Task: estimate the DFT-PBEsol result for a neutral missing Pb atom (v(Pb)) in tantalum lead sulfide TaPbS2 [P63/mmc, No. 194] (32 atoms/cell) (remark: doubtful).
Answer: density of states within about 0.4 eV of the Fermi level 0.375 states/eV per atom

Q: What does RPBE give for the nickel ruthenium silicide NiRu3Si8 [Pm-3m, No. 221]?
A: The energy of mixing from NiSi2 and RuSi2 in the Fm-3m structure is -37.09 meV/atom.

Task: estimate the DFT-PBE result for the (010) surface of SrPb intermetallic [Cmcm, No. 63] (d_slab = 6.2 Å).
Answer: work function 2.33 eV

Task: estimate the DFT (LDA) result for Al-site Sn (Sn(Al)) (4-fold site) in CsAl3 intermetallic [F222, No. 22] (1 out of 18) (remark: doubtful: it includes the strain energy of another functional's geometry).
Answer: substitution energy -0.39 eV

Task: estimate the PBEsol+D3 result for the (11-20) surface of gallium aluminum nitride GaAl2N3 [P-3m1, No. 164] (d_slab = 8.7 Å).
Answer: electron affinity 4.12 eV

Q: What does DFT-PBEsol give for the (100) surface of O'3-NaNiO2 [C2/m] (7.5 Å film)?
A: The surface energy is 0.88 J/m2.

Task: estimate the DFT (LDA) result for antifluorite sodium oxide (remark: doubtful: it includes the strain energy of another functional's geometry).
Answer: formation energy -1.41 eV/atom
When Na2O (Fm-3m) is measured, the formation enthalpy is -99.4 kcal/mol (anti-fluorite, 298 K).

Q: What does PBE0@PBE give for a neutral O self-interstitial (O(i)) in potassium tantalum niobium oxide K2TaNbO6 [Fm-3m, No. 225] (30 atoms/cell)?
A: The calculated widest gap near the Fermi level is 3.822 eV, the calculated gap between filled and empty levels is 3.822 eV, the net spin moment of the cell is 2 μB and the largest spin moment on one atom is 0.851 μB.
Experiment gives undoped KTa0.5Nb0.5O3 (alloy) a band gap of 3.6 eV.

Task: estimate the DFT-PBEsol result for the (100) surface of FeB-type HfSi [Pnma] (6.8 Å film).
Answer: work function 2.93 eV

Task: estimate the SevenNet-0+D3(BJ) (machine-learned potential) result for Zn2SnGeO6 [C2/m, No. 12].
Answer: shear modulus (Hill average) 62.75 GPa, Young's modulus (Hill average) 160.0 GPa, highest zone-centre vibration of the computed cell 736.1 cm⁻¹, Poisson's ratio (Hill average) 0.275, longitudinal speed of sound in a polycrystal 5.804 km/s and transverse speed of sound in a polycrystal 3.232 km/s

Task: estimate the r2SCAN+D3(BJ) result for silver [Im-3m, No. 229].
Answer: volume 17.1 Å³/atom
As measured, Ag (Fm-3m) has a volume of 17.05 Å³/atom (293 K, diffraction).

Task: estimate the PBE+D3(BJ) result for a sheet of CdMgCl4 [C2/m] (3 layers).
Answer: cleavage energy 0.20 J/m2